{"compound": "cubic BH₄Rb", "space_group": "F4̄3m, No. 216", "method": "LDA", "V/N [Å^3/atom]": 12.3}
{"compound": "LiO₈V₃", "space_group": "P2₁/m, No. 11", "method": "vdW-DF2", "V/N [Å^3/atom]": 11.9, "measured": "volume = 11.48 Å³/atom (diffraction)"}
{"compound": "Au₂Lu", "space_group": "I4/mmm, No. 139", "method": "PET-OMat (a learned potential that was trained on PBE), at its own relaxed structure and not DFT's", "V/N [Å^3/atom]": 20.1}
{"compound": "Br₂Ti", "space_group": "P3̄m1, No. 164", "method": "r²SCAN", "V/N [Å^3/atom]": 27.7}